Calculated properties

potassium lithium phosphide (KLi₂P) (Fm3̄m)
functional: optPBE-vdW
theoretical lowest direct band-gap energy E_dir: 2.216 eV

Ga2 In2 P1 Sb3 (Cm)
functional: B1WC
theoretical lowest direct band-gap energy E_dir: 0.569 eV

Rb2InAlS4 (P2/m)
functional: PBEsol
theoretical lowest direct band-gap energy E_dir: 2.023 eV

Cs1 S3 Si1 (P1̄), +1.5% strain along the [100] axis, no transverse cell relaxation
functional: r²SCAN0
theoretical lowest direct band-gap energy E_dir: 4.447 eV

YHBr2 (P63/mmc), -1.2% biaxial strain in the (0001) plane
functional: B3PW91
theoretical lowest direct band-gap energy E_dir: 5.100 eV

GaAlB2P4 (Pm), -0.8% biaxial strain in the (100) plane
functional: PBE0
theoretical lowest direct band-gap energy E_dir: 1.880 eV
E(ε) − E(0): 1.826 meV/atom
average in-plane stress (σxx + σyy)/2 (tensile > 0): -2.339 GPa

CsCdInBr2Cl4 (C2), on the lattice of CsZnInBr2Cl4
functional: LDA+U
theoretical lowest direct band-gap energy E_dir: 3.254 eV

hafnium zirconium sulfide (Hf₂ZrS₆) (Cm), ε_[100] = -1%, uniaxial
functional: r2SCAN
theoretical lowest direct band-gap energy E_dir: 1.450 eV

ZnGa4P4S (R3m)
functional: RS-DDH
theoretical lowest direct band-gap energy E_dir: 2.322 eV

beryllium zinc sulfide (BeZnS₂) (R3m), (0001)-plane biaxial strain: +1.6%
functional: MS2
theoretical lowest direct band-gap energy E_dir: 3.742 eV

Cd3 Hg2 S4 Te1 (Imm2), (100)-plane biaxial strain: -3%
functional: HSE06
theoretical lowest direct band-gap energy E_dir: 0.732 eV

SnGeSSe (R3m), at 1 GPa
functional: PBEsol
theoretical lowest direct band-gap energy E_dir: 0.319 eV

lutetium copper oxide (LuCuO₂) (R3̄m), (101̄0)-plane biaxial strain: +2%
functional: HSE06
theoretical lowest direct band-gap energy E_dir: 4.135 eV
E(ε) − E(0): 10.10 meV/atom
average in-plane stress (σxx + σyy)/2 (tensile > 0): 5.375 GPa

NaSr2LiCl6 (R3)
functional: HSE06
theoretical lowest direct band-gap energy E_dir: 6.768 eV

Nb1 O5 P1 (P4/nmm), (100)-plane biaxial strain: +1.6%
functional: PBEsol
theoretical lowest direct band-gap energy E_dir: 3.535 eV

ordered In₀.₅Ga₀.₅S (Pmn2₁), ε_[010] = -1.6%, uniaxial
functional: TM
theoretical lowest direct band-gap energy E_dir: 2.214 eV

Tl2SeSO5 (P1)
functional: HSE06
theoretical lowest direct band-gap energy E_dir: 4.502 eV

CaAgSeBr (R-3m), on the lattice of CaAgSeI
functional: LDA (VWN)
theoretical lowest direct band-gap energy E_dir: 1.436 eV

lutetium niobium oxide (LuNbO₄) (P2₁/c)
functional: HSE06
theoretical lowest direct band-gap energy E_dir: 3.564 eV

SrGeSSe (P4/mmm)
functional: r²SCAN0
theoretical lowest direct band-gap energy E_dir: 1.854 eV

B3 BeS, ε_[001] = +1%, uniaxial
functional: GLLB-SC
theoretical lowest direct band-gap energy E_dir: 7.462 eV

Ba2ScTaO6 (I4/mmm), on the lattice of Ba2YTaO6
functional: GW (G₀W₀@HSE06)
theoretical lowest direct band-gap energy E_dir: 5.071 eV
experiment: unstrained Ba2ScTaO6 (Fm-3m): band gap = 4.66 eV (powder, diffuse reflectance)

Cd1 Se3 Te2 Zn4 (R3m)
functional: N12
remark: doubtful: the gap is so narrow that the bands may be crossed or inverted
theoretical lowest direct band-gap energy E_dir: 0.072 eV

Cu1 N2 S2 Sc3 (P4̄m2), cell parameters taken from CuIn₃N₂S₂
functional: HSE06
theoretical lowest direct band-gap energy E_dir: 1.879 eV

foordite SnNb₂O₆
functional: HSE06
theoretical lowest direct band-gap energy E_dir: 2.652 eV

In4AlAs3Sb2 (Imm2)
functional: TASK
theoretical lowest direct band-gap energy E_dir: 0.617 eV

ordered MgS₀.₂Se₀.₈ (I4/mmm)
functional: HSE06
theoretical lowest direct band-gap energy E_dir: 3.002 eV

BiScF6 (R-3)
functional: DD-r²SCANH+SOC
theoretical lowest direct band-gap energy E_dir: 8.363 eV

cadmium hafnium oxide (CdHfO₃) (R3̄), (101̄0)-plane biaxial strain: +1.6%
functional: r²SCAN50
theoretical lowest direct band-gap energy E_dir: 7.932 eV

magnesium cadmium mercury sulfide (MgCdHg₂S₄) (I4̄2m)
functional: PBEsol
theoretical lowest direct band-gap energy E_dir: 0.689 eV

AgTlI2 (I4/mcm), at 3 GPa
functional: r2SCAN
theoretical lowest direct band-gap energy E_dir: 1.609 eV

alpha-MgSO₄
functional: HSE06
theoretical lowest direct band-gap energy E_dir: 7.963 eV